Computed values

crystal & symmetry & case & theory & cell volume per atom [Å3/atom] & observed \\
\hline
rhombohedral Cd$_{7}$S$_{5}$Se$_{2}$ & R3m & - & PET-OMAD-S (machine-learned potential) & 25.7 & - \\
Heusler Co$_{2}$MnGa & Fm$\bar{3}$m & (111)-plane biaxial strain: -2% & PET-OMat-S (machine-learned potential) & 11.2 & - \\
Hf2TiN3 & I4/mmm & - & SevenNet-l3i5 (machine-learned potential) & 11.1 & - \\
trigonal Sn$_{2}$HfS$_{3}$Se$_{3}$ & P3m1 & - & LDA & 23.0 & - \\
tetragonal dibarium nitride & P4/nmm & - & HSE06 & 45.4 & Ba2N (R-3m): volume = 35.03 Å³/atom (293 K, diffraction) \\
orthorhombic ordered Ge$_{0.25}$Si$_{0.75}$ & Fmm2 & - & PBEsol & 21.8 & - \\
cubic intermetallic ScZrRhCu & F$\bar{4}$3m & (001)-plane biaxial strain: +2.25% & vdW-DF3-opt2 & 17.2 & - \\
orthorhombic ordered Rb$_{0.5}$Na$_{0.5}$Mg$_{0.25}$Zn$_{0.75}$As & Fmm2 & - & r2SCAN & 25.2 & - \\
NiCo2GeSi2 & P4mm & - & r2SCAN & 11.3 & - \\
trigonal AlSiCN & P3m1 & (11$\bar{2}$0)-plane biaxial strain: +1.5% & LDA & 10.4 & - \\
trigonal Hf$_{3}$Se$_{4}$Te$_{2}$ & P$\bar{3}$m1 & - & r2SCAN+D3(BJ) & 27.1 & - \\
rhombohedral ordered ZnS$_{0.375}$Se$_{0.625}$ & R3m & - & r2SCAN & 21.5 & - \\
rhombohedral MoTe$_{3}$S$_{8}$ & R$\bar{3}$m & - & r2SCAN+rVV10 & 23.6 & - \\
AuLiCuPSe4 & I-4 & - & HSEsol & 21.6 & - \\
cubic intermetallic CaYPt$_{2}$ & Fm$\bar{3}$m & - & r2SCAN+SOC & 20.8 & - \\
rhombohedral CaAuH$_{3}$ (calcium gold hydride) & R3m & - & r2SCAN & 12.7 & - \\
monoclinic lithium hydrogen selenide & Cc & under uniaxial strain of -1.6% in the [001] direction & MS1 & 18.3 & - \\
monoclinic CSi$_{2}$Ge$_{2}$ & Cm & - & GFN1-xTB (tight binding) & 18.1 & - \\
trigonal CaZn$_{2}$O$_{3}$ (calcium zinc oxide) & P31m & - & SOGGA & 13.4 & - \\
trigonal diniobium carbide & P$\bar{3}$m1 & - & r2SCAN & 14.1 & - \\
KCP & Cc & - & LAK & 29.4 & - \\
cubic intermetallic TaMn$_{4}$Ru & F$\bar{4}$3m & (111)-plane biaxial strain: +1% & PBEsol & 12.1 & - \\
SrNiAgZn2 & Cmcm & - & LDA & 18.2 & - \\
tetragonal intermetallic MnGaSn & I4mm & (001)-plane biaxial strain: +1.5% & PBEsol & 16.7 & - \\
cubic Sr$_{6}$Pb$_{2}$SO & Fm$\bar{3}$m & - & PBEsol & 30.6 & - \\
In4GaN2Sb3 & R3m & - & r2SCAN+D3(BJ)-ATM & 24.9 & - \\
NaCaP & F-43m & - & mBEEF & 25.9 & - \\
B2 nickel monoaluminide & Pm$\bar{3}$m & - & PET-OMAD-S (machine-learned potential) & 11.7 & volume = 11.96 Å³/atom (diffraction) \\
Ca4Bi2O & I4/mmm & - & PBEsol & 25.8 & - \\
rhombohedral ordered Sn$_{1.5}$Ge$_{1.5}$C$_{2}$ & R3m & - & r2SCAN & 17.2 & - \\
monoclinic intermetallic TiW$_{3}$ & C2/m & - & SevenNet-l3i5 (machine-learned potential) & 16.0 & - \\
cubic germanium monosulfide & P2$_{1}$3 & - & LDA & 18.9 & GeS (Pnma): volume = 20.48 Å³/atom (diffraction) \\